Simulation summary

With GW (G₀W₀@PBE), we obtain for Mg1 O2 Zn1 (P-6m2) (at 4.5 GPa) a theoretical E$_{g}$ of 3.13 eV. When Mg1 O2 Zn1 (alloy, P63mc) is measured, the band gap is 4.5 eV (film). Calculations on As2 F2 O6 Ti1 (P-3) with HSE06+D3 yield a theoretical E$_{g}$ of 5.07 eV. Calculations on Co1 Ni3 Zr8 (P422) with DFT (LDA) yield a theoretical E$_{g}$ of 0.00 eV. With DD-RSH-CAM, we obtain for S1 Se1 Sr2 (R3m) a theoretical E$_{g}$ of 3.89 eV. Calculations on Bi1 O4 Rb2 Sb1 (C2) (+1.5% [100] uniaxial strain) with PBEsol+D3(BJ) yield a theoretical E$_{g}$ of 1.98 eV. Calculations on As1 Sn1 (C2/m) with HISS yield a theoretical E$_{g}$ of 0.73 eV. Calculations on TiRhGe (P63/mmc) with hybrid DFT (HSE06) yield a theoretical E$_{g}$ of 0.00 eV. With hybrid DFT (HSE06), we obtain for Li1 Mo1 O4 Rb1 (I-4) a theoretical E$_{g}$ of 6.07 eV. With hybrid DFT (HSE06), we obtain for Mg2YPd2 (I4/mmm) a theoretical E$_{g}$ of 0.00 eV. With DFT (r2SCAN), we obtain for Al1 In3 Se4 (Pm-3m) (lattice parameters set to AlIn$_{3}$Te$_{4}$ values) a theoretical E$_{g}$ of 0.00 eV. Calculations on Ba1 S2 (I4/mcm) (lattice parameters set to SrS$_{2}$ values) with HSE12 yield a theoretical E$_{g}$ of 2.56 eV. In experiments on Ba1 S2 (C2/c), the band gap is 2.72 eV (nanostructure, diffuse reflectance). Calculations on Cd3 Se3 Te1 Zn1 (P3m1) with hybrid DFT (HSE06) yield a theoretical E$_{g}$ of 1.44 eV. Calculations on Cu2ZnGa2Se5 (Cm) with hybrid DFT (HSE06) yield a theoretical E$_{g}$ of 1.03 eV. With HSE12s, we obtain for CaRhSn (P4/nmm) a theoretical E$_{g}$ of 0.00 eV. Calculations on Al4 Cu4 Mo3 V1 (I4mm) (at 4 GPa) with r²SCAN+SOC yield a theoretical E$_{g}$ of 0.00 eV. With DD-RSH-CAM, we obtain for Ag1 I6 La1 Na2 (R3) a theoretical E$_{g}$ of 4.71 eV. Calculations on Ag5 Mg1 Sr1 (I-4m2) (+0.75% [001] uniaxial strain) with optB88-vdW yield a theoretical E$_{g}$ of 0.00 eV. Calculations on As1 Cs8 I2 P1 (C2/m) with hybrid DFT (HSE06) yield a theoretical E$_{g}$ of 0.40 eV. With DFT (r2SCAN), we obtain for Cs1 H2 N1 (P1) a theoretical E$_{g}$ of 2.28 eV. With HSE12s, we obtain for MgRh5 (R32) (-2.4% biaxial strain in the (0001) plane) a theoretical E$_{g}$ of 0.00 eV. Calculations on C5 Pb1 Si4 (P3m1) with DFT-PBEsol yield a theoretical E$_{g}$ of 0.00 eV. Calculations on Ca2 In1 O6 Sb1 (C2/m) (under biaxial strain of +1.6% in the (100) plane) with DFT (r2SCAN) yield a theoretical E$_{g}$ of 2.81 eV. In experiments on unstrained Ca2 In1 O6 Sb1 (P21/c), the band gap is 4.5 eV (powder, diffuse reflectance). Calculations on WFeCoSi (F-43m) with hybrid DFT (HSE06) yield a theoretical E$_{g}$ of 0.00 eV. With r²SCAN+D3(BJ), we obtain for VS2IBr (P-1) (on the lattice of NbS2IBr) a theoretical E$_{g}$ of 1.04 eV. Calculations on Mg2NiPd (Fm-3m) (on the lattice of Mg2NiCu) with hybrid DFT (HSE06) yield a theoretical E$_{g}$ of 0.00 eV. With RS-DDH, we obtain for CsYS2O8 (P-3m1) (on the lattice of CsScS2O8) a theoretical E$_{g}$ of 9.25 eV. Calculations on AlBN2 (R3m) (at 1.5 GPa) with hybrid DFT (HSE06) yield a theoretical E$_{g}$ of 4.20 eV. Calculations on Ga3 In1 P1 Sb3 (P3m1) (+2% [0001] uniaxial strain) with rVV10+SOC yield a theoretical E$_{g}$ of 0.00 eV. Calculations on Br4 Cs3 Rb1 (Cmmm) (+3% [001] uniaxial strain) with hybrid DFT (HSE06) yield a theoretical E$_{g}$ of 5.39 eV. Calculations on As2 Ba1 Pt1 (P2/m) with hybrid DFT (HSE06) yield a theoretical E$_{g}$ of 0.00 eV. With r²SCAN+rVV10, we obtain for Hg3 S1 Se2 (Cc) a theoretical E$_{g}$ of 0.00 eV. With DFT-PBEsol, we obtain for Co3 Si1 (P6$_{3}$/mmc) (under biaxial strain of +3% in the (10-10) plane) a theoretical E$_{g}$ of 0.00 eV. When unstrained Co3 Si1 (phase not stated) is measured, the band gap is 0 eV (metallic, no gap).